- NaInSe2 (R-3m, rhombohedral): PBE+D3 formation enthalpy -0.84 eV per atom
- auricupride (Cu3Au): PBE+D3 formation enthalpy -0.03 eV per atom; vs experiment: formation enthalpy = -28.45 kJ/mol (quoted from Orr)
- ZrSeS (P3m1, trigonal): MS2 formation enthalpy -1.56 eV per atom
- MnNi (P4/mmm, tetragonal): RPBE formation enthalpy -0.21 eV per atom
- spinel ZnCr2Se4: r²SCAN+D4 formation enthalpy -0.89 eV per atom
- LiFePO4 (Pnma, orthorhombic): DFT-HSE06 formation enthalpy -2.27 eV per atom; vs experiment: formation enthalpy = -1616 kJ/mol (high-temperature drop calorimetry)
- EuIr2Si2 (I4/mmm): DFT (LDA) formation enthalpy -1.05 eV per atom
- elpasolite Cs2NaFeCl6: revTPSS formation enthalpy -1.55 eV per atom
- orthorhombic Ag2CrO4: DFT-r2SCAN formation enthalpy -1.15 eV per atom; vs experiment: formation enthalpy = -731.74 kJ/mol (298 K)
- orthorhombic Ba2SiO4 (Pnma): DFT-PBE formation enthalpy -2.98 eV per atom; vs experiment: formation enthalpy = -2287.8 kJ/mol (298 K)
- Bi2Mo2O9 (P21/c): RPBE formation enthalpy -1.63 eV per atom
- antifluorite Rb2S: revPBE formation enthalpy -0.97 eV per atom; vs experiment: formation enthalpy = -360.7 kJ/mol
- NiAs-type NiS: rVV10 formation enthalpy -0.28 eV per atom; vs experiment: formation enthalpy = -92.8 kJ/mol, or -0.481 eV/atom (NiAs type, 298 K)
- BeAl6O10 (P21/c): PET-MAD (a learned potential that was trained on r²SCAN), at its own relaxed structure and not DFT's formation enthalpy -3.27 eV per atom; vs experiment: BeAl6O10 (phase not stated): formation enthalpy = -5619.1 kJ/mol (298 K)
- pretulite (ScPO4): r²SCAN+rVV10 formation enthalpy -3.23 eV per atom
- delafossite CoPdO2 (R-3m, rhombohedral): r²SCAN0 formation enthalpy -1.20 eV per atom